Simulation summary

r2SCAN, of the electrons alone, at long wavelengths predicts that YBiNb2O8 [C2] has an index of refraction of 2.296 and a linear birefringence of 0.169.
PBEsol, of the electrons alone, at long wavelengths gives Nb<sub>2</sub>O<sub>10</sub>Sr<sub>3</sub>Ti [Cmcm, no. 63] an index of refraction of 2.331 and a linear birefringence of 0.123.
r2SCAN, of the electrons alone, at long wavelengths predicts that 9R-BaGeO<sub>3</sub> has an index of refraction of 1.991 and a linear birefringence of 0.034. As measured, BaGeO3 (hexagonal) has a refractive index of 1.726 (at 589 nm, greatest principal value).
r2SCAN, of the electrons alone, at long wavelengths gives CaGeF6 [R-3] an index of refraction of 1.404 and a linear birefringence of 0.007.
r2SCAN, of the electrons alone, at long wavelengths gives Li3NbO4 [P63mc] an index of refraction of 1.743 and a linear birefringence of 0.071.
PBEsol, of the electrons alone gives ordered BaZr<sub>0.5</sub>Ti<sub>0.5</sub>O<sub>3</sub> [Fm-3m, no. 225] an index of refraction of 2.382 and a linear birefringence of 0.000.
r2SCAN, of the electrons alone, at long wavelengths gives AgNdO<sub>6</sub>Ti<sub>2</sub> [R32, no. 155] an index of refraction of 2.571 and a linear birefringence of 0.044.
r2SCAN, of the electrons alone, at long wavelengths gives YTiNbO6 [P212121] an index of refraction of 2.311 and a linear birefringence of 0.158.
r2SCAN, of the electrons alone, at long wavelengths gives F<sub>3</sub>LiMg [Pnma, no. 62] an index of refraction of 1.404 and a linear birefringence of 0.001.
r2SCAN, of the electrons alone gives AlO<sub>3</sub>Rh [C2/m, no. 12] an index of refraction of 2.275 and a linear birefringence of 0.356.
r2SCAN, of the electrons alone, at long wavelengths gives Rb2PtF6 [P-3m1] an index of refraction of 1.539 and a linear birefringence of 0.036. As measured, Rb2PtF6 (P-3m1) has a refractive index of 1.542 (powder, at 589 nm, in the basal plane, grain immersion in white light).
r2SCAN, of the electrons alone, at long wavelengths predicts that CClLaN<sub>2</sub> [P2<sub>1</sub>/m, no. 11] has an index of refraction of 2.101 and a linear birefringence of 0.411.